First-principles data

According to r²SCAN, monoclinic ordered Cd0.25Zn0.75S0.5Se0.5 (Cm, no. 8) has a lattice parameter a of 13.27 Å, a unit-cell edge length b of 3.983 Å and a lattice parameter c of 6.912 Å.
Experiment gives NO3Br (P212121) a = 4.032, b = 6.849, c = 12.014 Å (single crystal, 190 K, single-crystal X-ray diffraction, on the paper's own axes). According to HSE06+D3, orthorhombic bromine mononitrate (P2_12_12_1, no. 19) has a lattice parameter a of 4.390 Å and a lattice parameter c of 11.51 Å.